Simulation summary

AK13 predicts that Pb2Zn2SeTe3 (space group P-4m2) (on the lattice of Cd2Zn2SeTe3) has a theoretical direct gap E_g,dir of 1.284 eV.

r2SCAN-L gives C3Si (space group Pmma) (+4.5% biaxial strain in the (001) plane) a theoretical direct gap E_g,dir of 0.955 eV.

DFT-HSE06 predicts that Ra4SrTe5 (space group R-3m) has a theoretical direct gap E_g,dir of 2.893 eV.

DFT-HSE06 predicts that ordered RbO4I0.5Br0.5 (space group I-4m2) (at 7.5 GPa) has a theoretical direct gap E_g,dir of 4.729 eV.

DD-r2SCANH gives BaO (baria) (space group P63mc) a theoretical direct gap E_g,dir of 4.782 eV. Experiment gives BaO (NaCl type, Fm-3m) a smallest direct gap of 3.98 eV (single crystal, 2 K, direct gap at X point).

rVV10 predicts that C10H14MgN4O8 (space group P-1) (at 1 GPa) has a theoretical direct gap E_g,dir of 3.095 eV.

evGW@r2SCAN predicts that AlY3La4O12 (space group P-1) has a theoretical direct gap E_g,dir of 8.130 eV.

DFT-HSE06 gives ZrTi3Pd4In2Sb2 (space group C2) a theoretical direct gap E_g,dir of 0.702 eV and a directionally averaged hole effective mass (harmonic mean) of 0.767 m₀.

PBEsol0 predicts that wurtzite LiBr (space group P63mc) has a theoretical direct gap E_g,dir of 6.567 eV. In the lab, LiBr (NaCl structure, Fm-3m) shows a band gap of 7.95 eV.

DFT-HSE06 gives Cu3AgZn2Si2Te8 (space group C2) a theoretical direct gap E_g,dir of 1.023 eV and a median energy of optical excitations of 4.450 eV.

r2SCAN+rVV10 gives MoO3 (molybdic oxide) (space group Cmcm) (-2% uniaxial strain along [100]) a theoretical direct gap E_g,dir of 1.208 eV. In experiments on MoO3 (orthorhombic alpha-MoO3, Pnma), the smallest direct gap is 3.2 eV (nanostructure, diffuse reflectance spectroscopy).

HSE12 gives GaSbO4 (gallium antimonate) (space group C2/m) a theoretical direct gap E_g,dir of 3.854 eV.

rVV10 predicts that C4H5NO4S (space group P-1) (+2% biaxial strain in the (100) plane, other dimensions held) has a theoretical direct gap E_g,dir of 3.579 eV.

DFT-HSE06 gives PtZrHfS6 (space group Cm) (on the lattice of HfZrPtSe6) a theoretical direct gap E_g,dir of 2.135 eV.

DFT-HSE06 gives Mg4Cd2S5Se (space group P3m1) (+1.5% shear strain between [11-20] and [0001]) a theoretical direct gap E_g,dir of 2.283 eV, a directionally averaged hole effective mass (harmonic mean) of 0.499 m₀, a strain energy of 0.295 meV per atom and a shear stress τ of 0.257 GPa.

r2SCAN+D3(BJ) gives C6H2B2Cl2Te4 (space group P-1) (at 2 GPa) a theoretical direct gap E_g,dir of 2.272 eV.